DFT results

At the PET-OMat-S (machine-learned potential) level, ScZnSb in F-43m shows a lowest optical phonon at the zone centre (negative if imaginary) of 105.8 cm⁻¹.
At the WC level, Li in Im-3m shows a density of states within about 0.2 eV of the Fermi level of 0.473 states/eV per atom, a mean Fermi velocity of 8.473 10⁵ m/s, an elastic constant C11 of 12.92 GPa, an elastic constant C12 of 12.72 GPa, an elastic constant C44 of 13.22 GPa and a Drude plasma energy (mean over directions) of 6.765 eV. In experiments on Li (Im-3m), the C11 is 13.5 GPa (bcc, 298 K), the C12 is 11.4 GPa (bcc, 298 K), the C44 is 8.8 GPa (298 K, EBSD-coupled nanoindentation) and the plasma energy is 6.4 eV (Drude fit to optical data).
According to GW (G₀W₀@PBE), 2H-SnS₂ in P-3m1 has a calculated smallest direct gap of 2.458 eV. Experiment gives it a smallest direct gap of 2.88 eV (CdI2 type, single crystal, forbidden direct transitions, optical absorption).
According to LDA, zincblende ZnO has a volume of 11.2 Å³ per atom. As measured, ZnO (P63mc) has a volume of 11.90 Å³/atom (298 K, diffraction).
At the PBEsol level, the titanium tantalum nitride TiTaN in P3m1 (with the lattice vectors of TiWN) shows a mean distance to the nearest neighbour of 2.075 Å and a mean distance from the Ta site to its 3 nearest neighbours of 2.129 Å.
At the PET-OMat-S (machine-learned potential) level, rhombohedral Al₄C₃ (-1.6% (0001) biaxial strain) shows a lowest optical phonon at the zone centre (negative if imaginary) of 159.1 cm⁻¹, a mean lattice thermal conductivity at 300 K of 27.74 W/(m K), a lattice thermal conductivity across the c axis at 300 K of 30.67 W/(m K), a lattice thermal conductivity along the c axis at 300 K of 21.87 W/(m K) and a mean lattice thermal conductivity at 300 K with a single isotope of each element of 27.81 W/(m K).
At the MACE-MPA-0 (machine-learned potential) level, ordered ZnS₀.₅Se₀.₅ in P-6m2 shows a volume of 18.0 Å³ per atom.
According to PBEsol, rock-salt NaCl in Fm-3m has a hole mass (harmonic mean over directions) of 1.252 m_e.
According to PET-OMAD-S (machine-learned potential), AlB2-type ScB₂ (at 20 GPa) has a bulk modulus of 258 GPa. Experiment gives ScB2 (P6/mmm) a bulk modulus of 196 GPa (powder, high-pressure X-ray diffraction).
At the HSE06@PBE level, CaCN₂ in R-3m (+0.8% (0001) biaxial strain) shows a calculated smallest direct gap of 5.554 eV.
At the PBEsol level, intermetallic PtAg in P4/mmm shows an elastic constant C13 of 158.5 GPa, an elastic constant C33 of 229.9 GPa, an elastic constant C44 of 60.76 GPa, a Drude plasma energy (mean over directions) of 6.937 eV, a Drude plasma energy (in the basal plane) of 7.640 eV and a Drude plasma energy (along c) of 5.258 eV.
At the PET-MAD-S 1.6 (machine-learned potential) level, C15 LaRh2 in Fd-3m shows a longitudinal speed of sound in a polycrystal of 4.355 km/s, a transverse speed of sound in a polycrystal of 2.068 km/s and an elastic Debye temperature of 260.6 K.
According to LDA, ordered GeS₀.₅Te₀.₅ in R3m has a volume of 22.3 Å³ per atom.
At the PBEsol level, B2 YAu shows a calculated band gap of 0.00 eV.
According to PBEsol, AlAg in R-3m (on the lattice of AlCu) has a resistivity times mean free path, ρλ (in the basal plane) of 7.666 10⁻¹⁶ Ω m² and a resistivity times mean free path, ρλ (along c) of 11.51 10⁻¹⁶ Ω m².
At the GLLB-SC level, calcite-type ScBO₃ shows an electron effective mass of 1.53 electron masses.
According to PBEsol, MgO in Fm-3m (+1.6% uniaxial strain along [001], other dimensions held) has a hole mass (harmonic mean over directions) of 0.835 m_e, an energy relative to the unstrained cell of 1.896 meV/atom and a uniaxial stress, positive in tension of 4.336 GPa.
According to HSE06@PBE, the rubidium yttrium sulfide RbYS₂ in R-3m has a calculated smallest direct gap of 4.051 eV.
At the PBEsol level, Ta₂TiCN₂ in P-6m2 shows an elastic constant C33 of 811.0 GPa, an elastic constant C44 of 135.4 GPa, a Drude plasma energy (mean over directions) of 4.495 eV, a Drude plasma energy (in the basal plane) of 4.917 eV, a Drude plasma energy (along c) of 3.500 eV and a resistivity times mean free path, ρλ (mean over directions) of 8.829 10⁻¹⁶ Ω m².
At the rigid-ion Morse (force field) level, ordered Mg₀.₇₅Zn₀.₂₅O in I4/mmm (+1.2% (001) biaxial strain) shows a volume of 9.6 Å³ per atom.
At the PBEsol level, ordered Na₀.₂₅Li₀.₇₅I in Pm-3m shows a volume of 27.7 Å³ per atom.
At the PET-MAD-S 1.6 (machine-learned potential) level, hexagonal La2O3 in P-3m1 shows a volume of 16.3 Å³ per atom. In the lab, La2O3 (Ia-3) shows a volume of 18.62 Å³/atom (diffraction).
According to B3LYP, cubic BaF2 in Fm-3m (-2.4% uniaxial strain along [001]) has a calculated band gap of 9.08 eV. Measurements on unstrained BaF2 (Fm-3m) find a band gap of 10.5 eV.
At the PBEsol level, Zr₂N₂S in P-3m1 ((0001)-plane biaxial strain: +3%, cell clamped out of plane) shows an energy relative to the unstrained cell of 31.42 meV/atom and a mean in-plane stress, positive in tension of 11.01 GPa.